First-principles data

monoclinic MgSn₂HgTe₄ (space group P2/m) | PET-OMat-S (machine-learned potential) | B_0 41 GPa
Al2AsSb (space group R3m) | PBEsol | B_0 61 GPa
tetragonal VNi (space group P4/mmm) | PET-OMat-S (machine-learned potential) | B_0 193 GPa
orthorhombic Ta₂NbWRu₂ (space group Cmmm) | MACE-MPA-0 (machine-learned potential) | B_0 248 GPa
cubic FrCsAgGaF₆ (space group F-43m) | PBEsol | B_0 50 GPa
rhombohedral Cd₄MgSTe₄ (space group R3m) | PET-MAD-S 1.6+D3(BJ) (machine-learned potential) | B_0 42 GPa
Hf3ZrTa4N4 (space group I4mm) | PBEsol | B_0 237 GPa
orthorhombic ordered Sr₂As₀.₅P₀.₅ (space group Cmcm) | PBEsol | B_0 34 GPa
orthorhombic ordered Sn₀.₁₂₅Si₀.₈₇₅ (space group Amm2) | r²SCAN | B_0 86 GPa
tetragonal Mo₂IrNi (space group I4/mmm) | PET-OMat-S (machine-learned potential) | B_0 266 GPa
hexagonal YW₂B₆ (space group P6/mmm) | PBEsol | B_0 276 GPa
orthorhombic SiCN₂ (space group Pmn2₁) | PBEsol | B_0 203 GPa
tetragonal Ir₃ZnGa₂ (space group P4/mmm) | MACE-MPA-0 (machine-learned potential) | B_0 231 GPa
orthorhombic Pd₅Al₃ (space group Cmmm) | PBEsol | B_0 181 GPa
monoclinic AgSn₂As₃ (space group Cc) | PET-OMat-S (machine-learned potential) | B_0 47 GPa
hexagonal Ta₃In₃Al₂ (space group P-62m) | PBEsol | B_0 129 GPa
trigonal ordered TiS₁.₅Te₀.₅ (space group P3m1) | rVV10 | B_0 37 GPa
hexagonal K₂Zn₂PAs (space group P-6m2) | PET-OMat-S (machine-learned potential) | B_0 33 GPa
hexagonal NaAlNH (space group P6₃mc) | PET-OMat-S (machine-learned potential) | B_0 79 GPa
orthorhombic ZrGeO₄ (space group Cmmm) | PBEsol | B_0 223 GPa; vs expt.: ZrGeO4 (I41/a): bulk modulus = 238 GPa (high-pressure angle-dispersive powder X-ray diffraction)
cubic Cu₃VS₄ (space group P-43m) | PBEsol | B_0 96 GPa
rhombohedral Ag₂PbSnCl₆ (space group R3) | LDA | B_0 29 GPa
tetragonal Ru₂GaP (space group P4/mmm) | PBEsol | B_0 251 GPa
GeSi4C5 (space group I-4) | PBEsol | B_0 214 GPa